DFT results

Formula, Symmetry, Case, Method, Remark, Result, lab value
wurtzite-derived zinc silicon nitride, -, under +4.5% shear between [001] and [100], mBJ, -, mean electron effective mass 0.37 electron masses, -
ordered Ge₁.₅Si₁.₅N₄, R3, -3% strain applied along the [0001] axis, HSE, -, calculated band gap 4.7 eV, -
Sn₄Co₂Pd, C2/m, (100) plane strained biaxially by -0.8%, HSE, -, calculated band gap 0.0 eV, -
Sn₂HfSiO₈, Pmmn, -, SevenNet-0 (machine-learned potential), -, bulk modulus 203 GPa, -
HfCo₂NiO₆, R3, (0001) plane strained biaxially by +0.8%, r²SCAN, -, net magnetic moment 0.2 μB per atom, -
IrPTe, Pmn2₁, -, HSE, -, calculated smallest direct gap 1.843 eV, -
Cu₄Ni₃Ir, Cmm2, -, MACE-MPA-0 (machine-learned potential), -, bulk modulus 170 GPa, -
CsGaSe3, Cc, +3% shear strain between [100] and [010], HSE, -, mean distance to the nearest neighbour 2.645 Å; shortest distance from Cs to its first shell of neighbours 3.698 Å; longest distance from Cs to its first shell of neighbours 4.086 Å, -
CdAg₂SiTe₄, I-4, -, PET-OMat-S (machine-learned potential), -, volume 32 Å³ per atom, -
ZnTeSe₄, P2/c, -, PET-OMAD-S (machine-learned potential), without LO-TO splitting, highest zone-center phonon frequency 262 cm⁻¹, -
RbIBr₂ (rubidium dibromoiodide), R-3m, "+2.4% [0001] uniaxial strain, lateral dimensions fixed", r²SCAN, -, calculated smallest direct gap 2.373 eV, -
Hg₃PbSSe₃, P3m1, (0001) plane strained biaxially by -4.5%, PET-MAD-S 1.6+D3(BJ) (machine-learned potential), -, "energy relative to the unstrained cell 26.32 meV/atom; mean in-plane stress, positive in tension -3.080 GPa", -
Bi₄P₂Se₃, P-3m1, -, HSE12, -, calculated smallest direct gap 0.853 eV, -
AlCuZr₂, P4/mmm, -, SevenNet-l3i5 (machine-learned potential), -, volume 19 Å³ per atom, -
Pt₆TiMg, P4/mmm, -, rMS-RPBEl, doubtful: it includes the strain energy of another functional's geometry, formation energy -0.8 eV per atom, -
SnAu₆Ti, C2/m, -, r²SCAN, -, lattice constant a 9.107 Å; lattice constant b 4.182 Å; lattice constant c 8.433 Å; density 15.54 g/cm³; mean distance to the nearest neighbour 2.859 Å; β of the conventional cell 116.2 °, -
LiNi₂Mn, Fm-3m, -, GGA-PBEsol, -, bulk modulus 132 GPa, -
MgAgAs-type PtTiGe, -, -, B3PW91, -, calculated smallest direct gap 2.976 eV, -
CSe2, P42/mnm, -, rev-vdW-DF2, doubtful, hole mass (harmonic mean over directions) 1.017 m_e, -
C4H8N2O2Se, P-1, -, r2SCAN+D3(BJ)-ATM, doubtful: the cell may not be fully relaxed, hole mass (harmonic mean over directions) 3.759 m_e, -
Mg4Ta4FeRu3Ni4, P-43m, -, PET-OMat-S (machine-learned potential), without LO-TO splitting, highest zone-center phonon frequency 329 cm⁻¹, -
FeGa₂S₄ (iron thiogallate), P-3m1, ferromagnetic configuration, HSE, -, net magnetic moment 0.6 μB per atom, -
HP1-SiS2, P21/c, -, r2SCAN+D3(BJ), -, mean electron effective mass 0.56 electron masses, -
Al₅CoRh₂W₂, P1, ordered P1 structure, HSE, -, density of states within about 0.4 eV of the Fermi level 0.299 states/eV per atom, -
Cd3Zn2S5, I-4m2, -, GGA-PBEsol, -, median energy of the optical transitions 5.743 eV, -
Bi₃Se₄, R-3m, (0001) plane strained biaxially by -1%, GFN1-xTB (tight binding), doubtful: it relaxed to a cell whose proportions differ from the given one's by over 8%, volume 26 Å³ per atom, unstrained Bi3Se4 (R-3m): volume 29.67 Å³/atom (diffraction)
CdGa2Te4, P-42m, -, DFT-LDA, doubtful: it includes the strain energy of another functional's geometry, formation energy -0.3 eV per atom, -
MgAl10O16, R3m, -1.6% uniaxial strain along [1-100], HSE, -, calculated band gap 6.6 eV, -
In₂B₂PAs₃, Cm, -, HSE03, -, calculated smallest direct gap 0.274 eV, -
HgCu₂GeS₄, Ama2, -, GGA-PBEsol, -, volume 20 Å³ per atom, HgCu2GeS4 (I-42m): volume 19.84 Å³/atom (diffraction)
Pd₂HfLi, Fm-3m, -, SCAN, -, formation energy -0.7 eV per atom, -
NbZrO₄, I-4m2, -, SevenNet-l3i5 (machine-learned potential), -, bulk modulus 169 GPa, -